| Crystal | Symmetry | Case | Theory | Atomic volume [Å³ per atom] | experiment |
|---|---|---|---|---|---|
| CdInAlO4 | R3m | +1.5% biaxial strain in the (0001) plane | LAK | 13 | - |
| rhombohedral WTi4C5 | R-3m | +1.2% uniaxial strain along [0001] | GFN1-xTB (tight binding) | 10 | - |
| trigonal ordered Ga0.5Al0.5N | P3m1 | P3m1 order with 50% unlike pairs | PET-OMAD-S+D3(BJ) (machine-learned potential) | 11 | - |
| trigonal B2AsSb | P3m1 | -0.8% biaxial strain in the (0001) plane | PBEsol | 16 | - |
| SnGeCO | P3m1 | - | r2SCAN | 15 | - |
| trigonal W2MoO9 | P-3m1 | -1.5% uniaxial strain along [0001] | SevenNet-l3i5 (machine-learned potential) | 14 | - |
| rhombohedral CoNi3Si8 | R-3m | +0.5% biaxial strain in the (0001) plane | GFN1-xTB (tight binding) | 15 | - |
| monoclinic Ag5In4Sn | Cm | - | PET-MAD-S 1.6 (machine-learned potential) | 21 | - |
| orthorhombic ordered Ge0.5Si0.5O2 | Fmmm | at 6 GPa | rigid-ion Morse (force field) | 19 | - |
| half-Heusler YNiBi | F-43m | - | MACE-MPA-0 (machine-learned potential) | 23 | - |
| trigonal Al3SbAs2 | P3m1 | - | r2SCAN | 25 | - |
| trigonal V2NbN3 | P-3m1 | - | PBEsol | 9 | - |
| cubic AgGa | Pm-3m | - | PET-MAD-S 1.6 (machine-learned potential) | 17 | volume = 15.94 Å³/atom (diffraction) |
| insoluble anhydrite (calcium sulfate) | - | - | PBEsol | 13 | volume = 12.73 Å³/atom (diffraction) |
| cubic NaMoS3 | Pm-3m | - | PET-MAD-S 1.6 (machine-learned potential) | 21 | - |
| BiAlO3 | R3m | - | PBEsol | 13 | - |